Q: What does DFT-PBEsol give for Al5PSb4 [I-4]?
A: The calculated band gap is 1.12 eV.

Task: estimate the DFT-HSE06 result for tetragonal Sr4Pd4Au4As4Bi3Sb [I4mm, #107].
Answer: calculated band gap 0.00 eV

Q: What does GW (G0W0@HSE06) give for tetragonal CsRbMgI4 [I4mm, #107]?
A: The calculated band gap is 4.97 eV.

Task: estimate the DFT-HSE06 result for the (001) surface plane of cubic CaSnF6 [Fm-3m, #225] (8.4 Å film).
Answer: calculated band gap 7.61 eV

Q: What does DFT-r2SCAN give for the (001) surface plane of orthorhombic YWN2 [Pnma, #62] (5.2 Å film)?
A: The calculated band gap is 0.00 eV.

Task: estimate the DFT-PBEsol result for monoclinic YLu3Zn4P4O4 [Pm, #6].
Answer: calculated band gap 0.97 eV

Task: estimate the DFT-r2SCAN result for a film with its surfaces parallel to the (110) planes of YMnAu4 (about 8 Å thick, with Pd for the outermost Au).
Answer: calculated band gap 0.00 eV

Q: What does DFT-PBEsol give for orthorhombic Ti4Au4AlIn3 [Imm2, #44]?
A: The calculated band gap is 0.00 eV.

Task: estimate the DFT-PBEsol result for triclinic FeSi4P4 [P1, #1].
Answer: calculated band gap 0.94 eV
As measured, it has a band gap of 1.18 eV (powder, diffuse reflectance).

Q: What does TM give for monoclinic MnPtSe4 [C2/m, #12] (remark: not the ground state)?
A: The calculated band gap is 0.00 eV.

Task: estimate the r2SCAN+rVV10 result for Y2NiAs2 [P63/mmc].
Answer: calculated band gap 0.00 eV

Q: What does HSEsol give for tetragonal Sc4HfPd5 [P4/mmm, #123]?
A: The calculated band gap is 0.00 eV.

Q: What does vdW-DF3-opt1 give for a 2D sheet of trigonal GaAlSeS [P3m1, #156] (1 layer)?
A: The calculated band gap is 2.02 eV.

Task: estimate the DFT-HSE06 result for the (010) surface plane of monoclinic Mg2CdSe3 [Cc, #9] (6.3 Å film).
Answer: calculated band gap 3.16 eV

Task: estimate the DFT-HSE06 result for the (110) surface plane of monoclinic Sr5N2Se2 [C2/m, #12] (9.2 Å film).
Answer: calculated band gap 1.51 eV

Q: What does DFT-r2SCAN give for the (010) surface plane of monoclinic Al5P4Sb [Cm, #8] (4.0 Å film)?
A: The calculated band gap is 2.36 eV.

Q: What does DFT-HSE06 give for tetragonal HfGeO4 [P4/nbm, #125]?
A: The calculated band gap is 5.89 eV.

Task: estimate the DFT-PBEsol result for the (001) surface plane of tetragonal Ti4MoC4 [I4/m, #87] (6.5 Å film).
Answer: calculated band gap 0.00 eV

Task: estimate the TASK result for CdHg2Zn2S5 [R3m].
Answer: calculated band gap 1.35 eV

Task: estimate the DFT-PBEsol result for the (10-10) surface plane of rhombohedral ThNF [R-3m, #166] (3.4 Å film).
Answer: calculated band gap 0.98 eV
In the lab, bulk ThNF (R-3m) shows a band gap of 3.0 eV (approximate experimental value).

Q: What does DFT-HSE06 give for the (100) surface plane of tetragonal Ag2GaBS4 [I-4, #82] (11.0 Å film)?
A: The calculated band gap is 2.11 eV.

Task: estimate the vdW-DF-C09 result for the (100) surface plane of tetragonal HfNb2Ga2 [P4/mbm, #127] (17.5 Å film).
Answer: calculated band gap 0.00 eV

Q: What does HSE12 give for the (100) surface plane of orthorhombic La2AuCu [Pmn21, #31] (9.3 Å film)?
A: The calculated band gap is 0.00 eV.

Q: What does DFT (LDA) give for rhombohedral H3SeBr [R3m, #160] (remark: doubtful: it relaxed to a cell whose proportions differ from the given one's by over 8%)?
A: The calculated band gap is 3.99 eV.

Q: What does DFT-HSE06 give for the (100) surface of TlNiO3 [Pnma] (8.0 Å film) (remark: doubtful)?
A: The calculated band gap is 0.38 eV.

Task: estimate the HSEsol+SOC result for orthorhombic CaThBr6 [Pmma, #51].
Answer: calculated band gap 3.07 eV

Q: What does DFT-HSE06 give for the (11-20) surface of TiNiAl2 [P3m1] (5.6 Å film)?
A: The calculated band gap is 0.00 eV.

Task: estimate the v2-sregTM result for a film with its surfaces parallel to the (001) planes of HfAg (about 13 Å thick, with Ta for the outermost Hf).
Answer: calculated band gap 0.00 eV

Q: What does DFT-PBEsol give for the (10-10) surface of YNb2B6 [P6/mmm] (9.4 Å film)?
A: The calculated band gap is 0.00 eV.

Q: What does TPSSh give for orthorhombic BaPb4Te4S [Immm, #71]?
A: The calculated band gap is 1.41 eV.

Q: What does DFT-HSE06 give for the (10-10) surface of TaAu5 [P-62m] (12.8 Å film)?
A: The calculated band gap is 0.00 eV.

Q: What does DFT-HSE06 give for the (11-20) surface plane of rhombohedral CoCu5Sn6 [R-3, #148] (7.0 Å film)?
A: The calculated band gap is 0.00 eV.